Mg2Zn3Te2O3 in P1 by HSE06 => calculated band-gap energy 1.46 eV
AlO in P41212 by PBEsol+D3(BJ) => calculated band-gap energy 3.01 eV
ordered Pd4Te0.5S0.5 in #81 by HSE06 => calculated band-gap energy 0.00 eV
Cu2TeSe6 in #162, cell parameters taken from Pd2TeSe6 by r2SCAN => calculated band-gap energy 0.00 eV
SrBiCuS2Se in #63, cell parameters taken from SrYCuS2Se by HSE06 => calculated band-gap energy 2.41 eV
TaN in #189 by r2SCAN => calculated band-gap energy 0.00 eV; vs measured: band gap = 0 eV (ε, hexagonal, a metal, no gap)
Mo in Im-3m by LDA => calculated band-gap energy 0.00 eV; vs measured: band gap = 0 eV (a metal, no gap)
ordered In0.75Al0.25Sb in #7 by r2SCAN => calculated band-gap energy 0.46 eV
1T-SiTe2 in #164, -1.2% [1-100] uniaxial strain by HISS => calculated band-gap energy 0.00 eV
La2BiTe in #59 by HSEsol => calculated band-gap energy 0.00 eV
IrRuRh4Ni2Al8 in #44 by r2SCAN => calculated band-gap energy 0.00 eV
Pd2Ni in #164 by vdW-DF2 => calculated band-gap energy 0.00 eV